First-principles data

- Hg7Cu in Fmmm: SCAN+rVV10 average DOS within approximately ±0.2 eV of the Fermi level 0.342 states/eV per atom
- Ca2VO4 in I4/mmm: DFT-PBEsol average DOS within approximately ±0.2 eV of the Fermi level 0.317 states/eV per atom, spin polarisation near the Fermi level 81.43 %, largest atomic spin magnetic moment 0.581 Bohr magnetons
- NiAgIn4 in P4/mmm: DFT (r2SCAN) theoretical density 8.027 g cm⁻³, mean nearest-neighbour distance 2.708 Å, cell parameter a 4.443 Å, lattice parameter c 6.559 Å, mean bond length between the Ag site and its 8 nearest neighbours 2.846 Å
- Tl2BaPtO4 in I-4m2: MACE-MPA-0 (machine-learned potential) ΔE_f -1.2 eV per atom
- NbCu3 in P4/nmm: DFT-PBEsol (remark: without LO-TO splitting) maximum zone-center phonon frequency (no LO-TO splitting) 255 cm-1
- Cs2OsO2F4 in C2/m: DFT (r2SCAN) (remark: without LO-TO splitting) maximum zone-center phonon frequency (no LO-TO splitting) 948 cm-1
- Ge2N2O in Cmc21, +3% uniaxial strain along [010], other dimensions held: revPBE0 computed band gap 5.1 eV
- In2PbI6 in R3: vdW-DF3-opt2 computed band gap 0.9 eV
- BaAu2SnTe4 in I222: PET-OMat-S (machine-learned potential) (remark: without LO-TO splitting) maximum zone-center phonon frequency (no LO-TO splitting) 177 cm-1
- HfAl5 in Cmmm, uniaxial ε_[001] = +2%, ε_⊥ = 0: DFT (r2SCAN) lowest optical-branch frequency at the BZ center (negative for an imaginary mode) 156.1 cm-1
- Rb2MgCdF6 in Fm-3m, under biaxial strain of +2.25% in the (001) plane, other dimensions fixed: HSE06+BSE binding energy of the lowest zero-momentum exciton 1.671 eV, lowest bright exciton energy 5.871 eV, index of refraction at 589 nm (excitons included) 1.550
- GaAl2P2As in I-4m2: mBEEF mean atomic volume 21 Å^3/atom
- MgAg2SnS4 in I-42m: AM05 (remark: doubtful: it includes the strain energy of another functional's geometry) ΔE_f -0.5 eV per atom
- Na2SrSiO4 in I-42m: DFT-PBEsol elastic modulus C13 56.81 GPa, elastic modulus C33 119.1 GPa, elastic modulus C44 27.93 GPa, Poisson's ratio ν_H in the Hill approximation 0.357, speed of sound (longitudinal, polycrystalline) 5.472 km/s, polycrystalline shear wave velocity 2.577 km/s
- Ge3Si7 in Imm2: hybrid DFT (HSE06) (remark: without LO-TO splitting) maximum zone-center phonon frequency (no LO-TO splitting) 511 cm-1 [experimental value: Ge3Si7 (alloy, Fd-3m): highest zone-centre phonon 499 cm⁻¹ (film, Raman)]
- Ni7Ag in Fm-3m: EAM (force field) arithmetic mean of the Voigt and Reuss shear moduli 63.91 GPa, Young's modulus E in the Hill approximation 166.9 GPa, elastic modulus C11 192.3 GPa, elastic modulus C12 119.2 GPa, elastic modulus C44 92.88 GPa, Poisson's ratio ν_H in the Hill approximation 0.306
- Ga2O3 in R-3: GW (G0W0 from HSE06) computed band gap 5.4 eV [experimental value: Ga2O3 (β, C2/m): band gap 4.6 eV]
- ScAlTa2O8 in Cmmm: DFT (r2SCAN) directionally averaged hole effective mass (harmonic mean) 1.953 m_e
- A15 V3Ge in Pm-3n, -1.5% uniaxial strain along [001], other dimensions held: PET-OMAD-S (machine-learned potential) lowest optical-branch frequency at the BZ center (negative for an imaginary mode) 139.3 cm-1
- Ti2Nb2SeS in Imma, shear strain of +2.25% between the [010] and [001] directions: r2SCAN+D3(BJ) (remark: without LO-TO splitting) maximum zone-center phonon frequency (no LO-TO splitting) 334 cm-1
- YSc6GaN8 in Cmmm: DFT-PBEsol ΔE_f -1.7 eV per atom
- YInSc2Al2N6 in Cm: SCAN+rVV10 (remark: doubtful: it includes the strain energy of another functional's geometry) excess enthalpy over a mechanical mixture of C2/m YScAlN3 and C2/m InScAlN3 -0.520 meV per atom
- Cd5SSe4 in R3m: PET-OMat-S (machine-learned potential) mean atomic volume 29 Å^3/atom
- ZrPtGe in F-43m, at 4.5 GPa: DFT (r2SCAN) mean atomic volume 19 Å^3/atom [experimental value: ZrPtGe (Pnma) at ambient pressure: volume 16.91 Å³/atom (295 K, diffraction)]